{"compound": "orthorhombic Y3GaO6", "space_group": "Cmc21", "method": "r²SCAN", "depth of the in-gap state of the self-trapped hole [eV]": 1.88, "self-trapped hole (STH) binding energy [eV]": 0.596}
{"compound": "tetragonal PtAsBr", "space_group": "P42/mmc", "system": "neutral bromine vacancy defect (v_Br), bromine-rich environment", "method": "r²SCAN", "ΔEf [eV]": 1.43}
{"compound": "monoclinic PdHf6Mo11O48", "space_group": "Cm", "method": "r²SCAN+rVV10", "compression modulus [GPa]": 38}
{"compound": "rhombohedral Tl3InO6", "space_group": "R-3", "method": "r²SCAN+rVV10", "magnetic moment per atom [μ_B/atom]": 0.00}
{"compound": "orthorhombic Li2CdGeO4", "space_group": "Pmn21", "method": "a search for hops corrected in HSE06 (with a learned potential, which alone relaxed some or all structures)", "Em (Cu_i, lowest-barrier path, HSE06) [eV]": 0.568}
{"compound": "Cu2BeSnS4", "space_group": "I-42m", "method": "r²SCAN", "computed smallest valence-to-conduction band separation at the same k-point [eV]": 0.33}
{"compound": "monoclinic Sr17Cu18ZnP18(11-1) surface", "space_group": "C2", "method": "r²SCAN", "surface energy per unit area [J/m²]": 1.00}
{"compound": "tetragonal Cd4BeS5(132) surface", "space_group": "I-4", "method": "r²SCAN+rVV10", "electron affinity (semilocal DFT) [eV]": 4.38, "ionization potential (semilocal DFT) [eV]": 6.40}
{"compound": "triclinic Cd31Be8TaTe40", "space_group": "P1", "method": "HISS", "computed Eg (HISS) [eV]": 0.82}
{"compound": "cubic Rb2LiMoCl6(100) surface", "space_group": "Fm-3m", "method": "r²SCAN+U+rVV10", "surface energy per unit area [J/m²]": 0.36}
{"compound": "monoclinic YSc2O4(001) surface", "space_group": "Pm", "method": "r²SCAN", "molecular H2 adsorption energy (DFT, r2SCAN) [eV]": -0.19}
{"compound": "zinc-blende GaP", "space_group": "F-43m", "method": "G₀W₀@r²SCAN (with r²SCAN's spin-orbit coupling added)", "computed direct bandgap Eg,dir (G0W0 with SOC) [eV]": 2.86, "computed direct QP gap minus fundamental QP gap (G_0W_0, SOC included) [eV]": 0.47}
{"compound": "orthorhombic V20PtSi4C7(110) surface", "space_group": "Cmm2", "method": "r²SCAN", "surface energy per unit area [J/m²]": 2.58}
{"compound": "hexagonal Bi2Si3O9", "space_group": "P63/m", "method": "HSE06", "remark": "without LO-TO splitting", "highest-frequency Γ mode without LO–TO splitting [1/cm]": 1083}
{"compound": "orthorhombic HfNiSi", "space_group": "Pnma", "method": "r²SCAN", "computed band gap [eV]": 0.00}
{"compound": "monoclinic Mg2CdSe3(33-1) surface", "space_group": "Cc", "method": "r²SCAN+rVV10", "surface energy per unit area [J/m²]": 0.58}
{"compound": "Y5Si4", "space_group": "P21/c", "system": "(100) surface", "method": "r²SCAN", "surface energy per unit area [J/m²]": 1.12}
{"compound": "La4Ru2Cl", "space_group": "R-3m", "method": "r²SCAN+rVV10", "compression modulus [GPa]": 39}
{"compound": "tetragonal ZnIn2O4", "space_group": "P4122", "method": "HSE06", "computed band gap [eV]": 2.33}
{"compound": "cinnabar-type HgTe", "method": "HSE06+D3", "mean atomic volume [Å^3/atom]": 29.2, "observed": "HgTe (F-43m): volume 33.70 Å³/atom (diffraction)"}
{"compound": "rhombohedral Zr5As2Te4", "space_group": "R-3m", "method": "vdW-DF3-opt2", "formation enthalpy [eV/atom]": -1.03}
{"compound": "Ta2Nb5W5", "space_group": "C2/m", "system": "(001) surface", "method": "r²SCAN", "H adsorption energy (r2SCAN) [eV]": -1.13, "N adsorption energy (r2SCAN) [eV]": -2.29, "r2SCAN adsorption energy of H relative to that of N [eV]": 1.16}
{"compound": "rhombohedral NiSn15Te16", "space_group": "R3m", "method": "r²SCAN+rVV10", "shear modulus of elasticity [GPa]": 21, "Young's modulus E [GPa]": 53}
{"compound": "Cd3TeSe2", "space_group": "Cc", "method": "HSE06", "computed band gap [eV]": 1.45}
{"compound": "cubic LuAg2Cd", "space_group": "Fm-3m", "method": "r²SCAN", "formation enthalpy [eV/atom]": -0.25}
{"compound": "tetragonal Ga2BiTe", "space_group": "I41/amd", "method": "r²SCAN+rVV10", "calculated density [g/cm³]": 7.83, "decomposition energy (negative if stable) [meV per atom]": 163, "cohesive energy Ec [eV/atom]": 2.82, "total density of states (TDOS) at EF [per eV per atom]": 0.38}
{"compound": "wolframite-type ScTaO4", "space_group": "P2/c", "method": "r²SCAN+rVV10", "calculated density [g/cm³]": 6.94, "decomposition energy (negative if stable) [meV per atom]": -75, "cohesive energy Ec [eV/atom]": 7.49}
{"compound": "orthorhombic Ca3Pd2Ga9(001) surface", "space_group": "Immm", "method": "r²SCAN", "workfunction [eV]": 3.38}
{"compound": "hexagonal Zn2Mn3O8", "space_group": "P63mc", "method": "HSE06", "mean atomic volume [Å^3/atom]": 10.2}
{"compound": "cubic Ta63NbN64", "space_group": "Fm-3m", "method": "GGA-PBEsol", "magnetic moment per atom [μ_B/atom]": 0.00}
{"compound": "CuAu6Zn2", "space_group": "P42/mnm", "method": "r²SCAN", "compression modulus [GPa]": 146}
{"compound": "tetragonal Sc5GeS4", "space_group": "I4/m", "method": "r²SCAN+rVV10", "elongation of the Wulff shape": 1, "flatness of the Wulff polyhedron": 1.016, "Wulff-shape surface energy Σγ_hkl A_hkl/ΣA_hkl [J/m²]": 0.86, "ΔEf (5 nm particle) [eV/atom]": -1.797, "Wulff crystal sphericity": 0.81}